DFT results

According to HSEsol, Mn$_2$Na$_2$AsSb (P4mm, #99) has a calculated band gap of 1.4 eV.

At the PBE level, SnGeTe$_2$ (P4/mmm, #123) shows a volume of 30 Å³ per atom.

According to B3LYP, beta-Mn2V2O7 (C2/m) (+1% biaxial strain in the (100) plane) has a largest spin moment on one atom of 4.433 μB. Experimentally, unstrained Mn2V2O7 (alpha, triclinic, P-1) has an ordered moment of 5.19 μB (single crystal, for Mn, 4 K, single-crystal neutron diffraction refinement).

At the optB88-vdW level, 1T-PtS$_2$ (in the PtSe$_2$ lattice) (remark: without LO-TO splitting) shows a top optical phonon of 300 cm⁻¹. In the lab, PtS2 (P-3m1) shows a highest zone-centre phonon of 343 cm⁻¹ (film, Raman).

At the PBEsol level, TiZrSr$_2$O$_6$ (Amm2, #38) (at 6 gigapascals) shows a longest distance from Zr to its first shell of neighbours of 2.063 Å and a change in volume of -3.769 %.

At the LDA level, TiO$_2$ (anatase) shows an energy of formation of -3.4 eV per atom. Experimentally, it has a formation enthalpy of -939.7 kJ/mol (anatase, 298 K).

According to rigid-ion Morse (force field), CaO has a bulk modulus of 120 GPa. When it is measured, the bulk modulus is 117 GPa.

At the PET-MAD-S 1.6 (machine-learned potential) level, AlInN$_2$ (P3m1, #156) (uniaxial strain ε = +1.5% along [0001]) shows a volume of 13 Å³ per atom.

At the PBEsol level, rutile MnO$_2$ shows a volume of 9 Å³ per atom. Measurements on MnO2 (P42/mnm) find a volume of 9.24 Å³/atom (diffraction).

At the PBE level, ZrO2 (P42/nmc) (+0.5% uniaxial strain along [110]) shows a volume of 12 Å³ per atom. As measured, unstrained ZrO2 (P42/nmc) has a volume of 11.13 Å³/atom (diffraction).

At the PET-OMAD-S (machine-learned potential) level, diamond cubic Si (Fd-3m) (remark: without LO-TO splitting) shows a top optical phonon of 505 cm⁻¹. Experiment gives it a highest zone-centre phonon of 520 cm⁻¹ (diamond cubic, single crystal, micro-Raman).

At the MACE-MPA-0 (machine-learned potential) level, AlPtCo$_2$ (Pmmm, #47) ((100) plane strained biaxially by -1.6%) shows a volume of 13 Å³ per atom.

According to PBEsol, ScBSF$_4$ (F$\bar{4}$3m, #216) has an energy of formation of -2.3 eV per atom.

According to PBE, HgCsBr$_3$ (Pm$\bar{3}$m, #221) (at 0.5 gigapascals) has a lattice constant a of 5.641 Å, a density of 5.303 g/cm³, a mean distance to the nearest neighbour of 3.054 Å and a shortest distance from Hg to another atom of 2.820 Å. Experiment gives HgCsBr3 (perovskite, Pm-3m) at ambient pressure a = 5.77 Å.

At the PBEsol level, Mo$_2$LiNaO$_4$ (C2/m, #12) ((100)-plane biaxial strain: +1.6%, cell clamped out of plane) shows an energy relative to the unstrained cell of 6.778 meV/atom and a mean in-plane stress, positive in tension of 7.191 GPa.

At the LDA level, HfTe$_2$ (P$\bar{3}$m1, #164) (remark: doubtful: it includes the strain energy of another functional's geometry) shows an energy of formation of -0.8 eV per atom.

According to PW91, ZnGeN2 (R3m) (+1.6% biaxial strain in the (0001) plane) has a volume of 12 Å³ per atom. Experiment gives unstrained ZnGeN2 (Pna21) a volume of 11.40 Å³/atom (diffraction).

According to PBE, In3GaAs4 (Cm) (remark: without LO-TO splitting) has a top optical phonon of 220 cm⁻¹.

According to GFN1-xTB (tight binding), SiSn (R$\bar{3}$m, #166) has an elastic constant C44 of 21.05 GPa.

At the MACE-MPA-0 (machine-learned potential) level, GaPt$_8$Sc$_2$Sb (R3m, #160) shows a lowest optical phonon at the zone centre (negative if imaginary) of -79.07 cm⁻¹.

At the MACE-MPA-0 (machine-learned potential) level, AlIn$_2$As$_2$Sb (P3m1, #156) ((0001) plane strained biaxially by -1.6%) (remark: without LO-TO splitting) shows a top optical phonon of 324 cm⁻¹.

At the PW91+U level, Co$_2$SrO$_3$ (Cmmm, #65) (NSP calculation) (remark: doubtful: it includes the strain energy of another functional's geometry) shows an energy relative to the ferromagnetic start of 406.9 meV per Co atom.

At the r²SCAN+rVV10 level, ZrSi$_4$C$_3$Ge$_2$ (R3m, #160) shows a volume of 14 Å³ per atom.

At the EAM (force field) level, Al$_2$W (Cmmm, #65) (in the TiAl$_2$ lattice) shows a shear modulus (Hill average) of 23.68 GPa and a Young's modulus (Hill average) of 64.24 GPa.

According to PBE, 2H-InAs (uniaxial strain ε = -1% along [1$\bar{1}$00]) has a lowest optical phonon at the zone centre (negative if imaginary) of 38.10 cm⁻¹.

At the PBEsol level, Hg$_3$Os$_4$Si$_3$ (C2/m, #12) shows a mean distance from the Hg site to its 12 nearest neighbours of 3.163 Å.

At the r2SCAN level, MnCa$_2$GeO$_5$ (Cm, #8) shows a largest spin moment on one atom of 4.530 μB.

According to PBEsol, Cr3Mn3Zn2C2 (P4mm) (remark: doubtful) has a volume of 11 Å³ per atom.

At the rVV10 level, modified-fluorite RuO$_2$ shows a volume of 10 Å³ per atom. Experimentally, RuO2 (P42/mnm) has a volume of 10.46 Å³/atom (diffraction).

At the rev-vdW-DF2 level, Mo$_3$WSe$_2$Te$_6$ (P3m1, #156) shows a lattice constant a of 3.476 Å, a lattice constant c of 27.60 Å, a density of 8.021 g/cm³, a mean distance to the nearest neighbour of 2.673 Å, a shortest distance from Te to its first shell of neighbours of 2.720 Å and a longest distance from Te to its first shell of neighbours of 2.731 Å.

At the PBE level, Ge$_7$Si$_3$ (R3m, #160) shows a volume of 23 Å³ per atom.

At the LDA level, LuSiGeNbO$_8$ (I$\bar{4}$m2, #119) shows a bulk modulus of 224 GPa.